DFT results

When LiH2N (space group Fddd) is calculated with SCAN, the computed direct band gap is 4.024 eV. When wurtzite CdTe (space group P63mc) is calculated with HSE06@PBE, the computed E_gap is 1.29 eV. In the lab, CdTe (wurtzite, P63mc) shows a band gap of 1.53 eV (nanostructure, micro-photoluminescence). We ran PET-MAD-S 1.6 (machine-learned potential) on Al3As2Sb (space group P3m1) and found that its atomic volume is 25.0 Å³ per atom. When purple plague (AuAl2) (space group Fm-3m) (+1.6% uniaxial strain along [001]) is calculated with PBEsol (remark: without LO-TO splitting), the highest phonon wavenumber at q = 0 (without LO–TO splitting) is 273 cm⁻¹. When TiTaCo6 (space group P4/mmm) (+1.5% uniaxial strain along [100]) is calculated with SevenNet-0 (machine-learned potential), the strain energy E_s is 0.777 meV/atom and the σ_uniaxial (tensile > 0) is 1.422 GPa. We ran PET-OMat-S (machine-learned potential) on wurtzite MgSe (space group P63mc) and found that its E_f is -1.26 eV per atom. Experimentally, MgSe (phase not stated) has a formation enthalpy of -65.2 kcal/mol (298 K). When TaNb2WP4 (space group R3m) is calculated with PBE, the crystallographic density D_x is 8.506 g/cm³, the mean distance to the closest neighbouring atom is 2.470 angstrom, the cell length a is 3.617 angstrom, the c lattice constant is 34.87 angstrom and the mean P-site bond distance (CN = 6) is 2.552 angstrom. When ordered Sc0.5In0.5N (space group Pmmn) is calculated with PW91, the electron band mass is 0.24 mₑ. When α-alane (aluminum hydride) (+1% uniaxial strain along [0001]) is calculated with PET-OMAD-S (machine-learned potential), the lowest zone-centre optic mode frequency (negative when imaginary) is 268.1 cm⁻¹. When a sheet of MoW2Ti2S10 is calculated with PET-MAD-S 1.6 (machine-learned potential), the E_f is -1.09 eV per atom. We ran LDA on ordered Ge0.125Si0.875 (space group Pmm2) and found that its transverse sound velocity v_t of the polycrystalline aggregate is 4.804 km/s and its Debye temperature derived from elastic moduli is 584.7 K. When Zr2GeSiO8 (space group P-4m2) (+1.5% biaxial strain in the (100) plane) is calculated with LDA (remark: doubtful), the hole effective mass (harmonic mean over directions) is 2.323 mₑ.